{"compound": "MgZnTe2", "space_group": "R3m, #160", "system": "-1% uniaxial strain along [11-20]", "method": "GGA-PBEsol", "volume [Å³ per atom]": 30.5}
{"compound": "cubic perovskite SrCoO3", "space_group": "Pm-3m", "observed": "volume 11.23 Å³/atom (diffraction)", "method": "GGA-PBEsol", "volume [Å³ per atom]": 10.8}
{"compound": "Ni3Cu3In2", "space_group": "R3m", "system": "at 3 GPa", "method": "GGA-PBEsol", "volume [Å³ per atom]": 12.8}
{"compound": "Ag4SeTe", "space_group": "Pc, #7", "method": "r²SCAN", "volume [Å³ per atom]": 21.8}